Computed values

| Compound | Symmetry | System | Theory | Remark | Result | measured |
|---|---|---|---|---|---|---|
| Ag2TiF6 | P-31m | Mn substituting for Ag, 1 in 6 | RS-DDH | - | calculated widest gap near the Fermi level 3.439 eV; calculated gap between filled and empty levels 0.604 eV; net spin moment of the cell 4 μB; largest spin moment on one atom 4.661 μB | - |
| Na2In2SiS6 | Cc | - | MS1 | - | calculated widest gap near the Fermi level 3.013 eV; calculated gap between filled and empty levels 3.013 eV | band gap = 3.27 eV (monoclinic) |
| OsClBr₃ | No. 9 | - | HSE06 | - | calculated widest gap near the Fermi level 0.917 eV; calculated gap between filled and empty levels 0.917 eV; largest spin moment on one atom 1.501 μB | - |
| Sb2AsS2 | C2/m | - | r2SCAN+D4 | - | calculated widest gap near the Fermi level 0.345 eV; calculated gap between filled and empty levels 0.345 eV | - |
| MoVO₅ | No. 85 | point defect F_O (1-fold site), with 10% fluorine | B1WC | doubtful | calculated widest gap near the Fermi level 1.209 eV | undoped MoVO5 (P4/n): band gap = 1.6 eV (photoacoustic spectroscopy) |
| AlAgMg₂Te₄ | No. 121 | point defect As_Te, 1-in-20 replacement | LDA | - | calculated widest gap near the Fermi level 1.588 eV; calculated gap between filled and empty levels 0.000 eV | - |
| Cu₂BaO₂ | No. 141 | point defect As_O, 1-in-12 replacement | LDA+U | - | calculated widest gap near the Fermi level 0.839 eV; calculated gap between filled and empty levels 0.137 eV | - |
| HfSrO₃ | No. 62 | point defect P_O (site 1 of 2), 1-in-24 replacement | HSEsol | - | calculated widest gap near the Fermi level 2.263 eV; calculated gap between filled and empty levels 1.482 eV; net spin moment of the cell 1 μB; largest spin moment on one atom 0.484 μB | HfSrO3 (Pnma): band gap = 6.1 eV (film, spectroscopic ellipsometry) |